DFT results

Task: estimate the HSE06 hybrid DFT result for AlTa<sub>3</sub>C<sub>2</sub> MAX phase.
Answer: computed band gap 0.00 eV

Q: What does r2SCAN meta-GGA give for the (101) face of HgPd<sub>5</sub>Sb [P4/mmm]?
A: The surface formation energy is 1.22 J/m2.

Q: What does r²SCAN+rVV10 give for Sb4Te3Se3 [Pmc21]?
A: The bulk elastic modulus is 21 GPa.

Q: What does HSE06+D3 give for Dy3In5O12 [Ia-3d]?
A: The calculated density is 7.81 g/cc and the E<sub>compound</sub> − E<sub>competing</sub> phases is 99 meV per atom.

Q: What does r²SCAN+rVV10 give for Sc<sub>6</sub>SbSe<sub>4</sub> [Cmcm]?
A: The average volume per atom is 21.2 Å3/atom.

Q: What does a search for surface states (r²SCAN) give for zircon-type ScAsO<sub>4</sub> [I4<sub>1</sub>/amd]?
A: The computed energy depth to which empty surface states extend into the bandgap is 0.15 eV, the computed intrusion of filled surface bands into the bulk gap is 0.35 eV and the computed total in-gap energy width of surface states is 0.50 eV.

Task: estimate the r2SCAN meta-GGA result for Pd<sub>5</sub>V [Cmmm].
Answer: average volume per atom 14.7 Å3/atom

Q: What does r2SCAN meta-GGA give for Ca<sub>3</sub>TeO<sub>6</sub> [P2<sub>1</sub>/c]?
A: The r2SCAN high-frequency relative permittivity is 3.43.

Q: What does r²SCAN+D4 give for Zr<sub>4</sub>BiTe<sub>3</sub> [Pmmn]?
A: The calculated density is 7.60 g/cc, the E<sub>compound</sub> − E<sub>competing</sub> phases is 23 meV per atom and the N(E<sub>F</sub>) is 0.60 per eV per atom.

Task: estimate the a learned potential, on slabs that it relaxed and DFT didn't result for InNbTe<sub>2</sub>O<sub>8</sub> [Pca2<sub>1</sub>].
Answer: area-weighted surface energy of the Wulff shape (MLIP-relaxed slabs, no DFT relaxation) 1.06 J/m2, fractional contribution of the dominant facet family to the Wulff surface area, using MLFF-relaxed rather than DFT-relaxed slabs 33 %, flatness of the Wulff construction from slabs optimized with a machine-learned interatomic potential and not with DFT 1, Wulff shape elongation (MLIP-relaxed slabs, no DFT relaxation) 1.104 and Wulff shape sphericity (MLIP-relaxed slabs, no DFT relaxation) 0.94

Q: What does r2SCAN meta-GGA give for InRh<sub>2</sub>Mg [Fm-3m] (nonmagnetic calculation)?
A: The calculated density is 9.20 g/cc, the cohesive energy E<sub>c</sub> is 4.35 eV per atom and the N(E<sub>F</sub>) is 0.321 per eV per atom.

Task: estimate the r2SCAN meta-GGA result for Co<sub>15</sub>Mn<sub>2</sub>Ce<sub>2</sub> [R-3m].
Answer: bulk elastic modulus 151 GPa

Q: What does the study of a defect (r²SCAN+rVV10, against HSE06's band edges) give for a substitutional Zn impurity at the Si site (ZnSi) in Ag<sub>2</sub>SiSe<sub>3</sub> [Cmc2<sub>1</sub>]?
A: The defect formation energy for a midgap Fermi level, minimized over the allowed atomic chemical potentials is 0.62 eV.

Experimentally, SrSnO3 (Pnma) has an ionisation energy of 7.923 eV (film, 11 nm, in situ UPS).
Q: What does band alignment in G0W0 (on r²SCAN's bands) give for the (001) surface of tetragonal SrSnO3 [I4/mcm] (remark: from the mean of two faces 1.5 eV apart; about 1.7 eV more on a face of like energy; the crystal distorts in a learned potential)?
A: The G₀W₀ ionization energy (IE) of the lowest-energy facet is 6.59 eV and the electron affinity from one-shot GW is 2.43 eV.

Task: estimate the r²SCANh result for AlZn<sub>26</sub>S<sub>27</sub> [F-43m].
Answer: calculated density 4.03 g/cc and E<sub>compound</sub> − E<sub>competing</sub> phases 34 meV per atom

Q: What does r2SCAN meta-GGA give for Ni<sub>6</sub>Fe<sub>5</sub>Si [C2/m]?
A: The degree of elongation of the equilibrium particle shape is 1.005, the ECS flatness is 1.04, the average surface energy γ<sub>avg</sub> of the Wulff particle is 2.20 J/m2, the nanoparticle formation energy (size 5 nm) is 0.030 eV per atom and the Wulff shape sphericity Ψ is 0.93.

Task: estimate the r2SCAN meta-GGA result for Cu16FeMo7O32 [P1].
Answer: formation energy -1.31 eV per atom

Q: What does r²SCAN+rVV10 give for the (015) face of AlMg<sub>4</sub> [Immm]?
A: The surface formation energy is 0.72 J/m2.

Task: estimate the r2SCAN meta-GGA result for the (110) surface of Nb4W5 [I4/mmm].
Answer: ΔE_H<sub>2</sub>O* (r2SCAN) -0.70 eV, ΔE_NH<sub>3</sub>* (r2SCAN) -0.94 eV and ΔE<sub>ad</sub>(H<sub>2</sub>O) − ΔE<sub>ad</sub>(NH<sub>3</sub>) from DFT with r²SCAN 0.233 eV

Task: estimate the G0W0 with spin-orbit coupling result for Bi14WO24 [P1].
Answer: computed band gap 3.81 eV

Q: What does r2SCAN meta-GGA give for Hf2Ni12P7 [P-6]?
A: The calculated density is 8.66 g/cc, the E<sub>compound</sub> − E<sub>competing</sub> phases is -18 meV per atom, the cohesive energy E<sub>c</sub> is 5.13 eV per atom and the N(E<sub>F</sub>) is 0.33 per eV per atom.

In the lab, CrSi2 (P6222) shows a band gap of 0.4 eV (hexagonal C40, quoted from earlier experiments).
Task: estimate the HSE06 hybrid DFT result for C40 CrSi<sub>2</sub> [P6<sub>2</sub>22].
Answer: computed band gap 1.38 eV

Q: What does r2SCAN meta-GGA give for a neutral O vacancy in Ba4NiRe2O12 [R3m]?
A: The vacancy-induced change in total magnetic moment is -2 μB.

Task: estimate the DFT-LDA result for the (301) face of Cr<sub>4</sub>Mo<sub>5</sub> [I4/mmm] (nonmagnetic calculation).
Answer: work function 4.88 eV